Computed values

DFT-PBEsol predicts that BaCaSn2O6 (Imm2) has a volume of 13.4 Å^3/atom.
PET-OMat-S (machine-learned potential) gives sinoite (disilicon dinitride oxide) a volume of 12.2 Å^3/atom. In the lab, it shows a volume of 11.81 Å³/atom (diffraction).
DFT-PBE gives WMo₂ (P3̄m1) (remark: doubtful: it includes the strain energy of another functional's geometry) a heat of formation of 0.01 eV atom⁻¹.
DFT (r2SCAN) gives WGeSi (I4mm) (under 3 GPa pressure) a relative volume change of -1.378 %.
DFT (LDA) gives MoSeTe (P-6m2) (-4.5% biaxial strain in the (0001) plane) an elastic strain energy of 60.83 meV atom⁻¹ and a half-trace of the in-plane stress tensor (compression negative) of -10.63 GPa.
DFT-PBE gives NiCu (Pm3̄m) a heat of formation of 0.08 eV atom⁻¹.
DFT-PBEsol gives Ca₂In₃As₃ (P4mm) (+1% axial strain along [110] at fixed cross-section) a N(E) within ~0.2 eV of E_F of 0.287 states/eV per atom, an elastic strain energy of 0.570 meV atom⁻¹ and a uniaxial stress σ (positive in tension) of 0.773 GPa.
DFT-PBE gives FeCuZnAl (P4mm) (under 8 GPa pressure) a N(E) within ~0.2 eV of E_F of 0.526 states/eV per atom, a Fermi velocity averaged over the Fermi surface of 3.641 10⁵ m/s, a spin polarization near the Fermi level of -29.66 % and a maximum site-projected spin moment of 2.024 Bohr magnetons.
DFT (r2SCAN) gives zinc aluminum selenide (I4̄) (remark: doubtful) an orientationally averaged effective hole mass (harmonic average) of 0.468 m₀.
r2SCAN+rVV10 predicts that SnHf2SiO8 (Cmm2) has an orientationally averaged effective hole mass (harmonic average) of 2.027 m₀.
DFT (r2SCAN) gives Cs2V2Sb2O7 (P-3m1) a maximum site-projected spin moment of 1.740 Bohr magnetons.
PET-OMAD-S (machine-learned potential) gives BeGeCTe (I2₁2₁2₁) (ε_[100] = -1.6%, uniaxial) a volume of 16.5 Å^3/atom.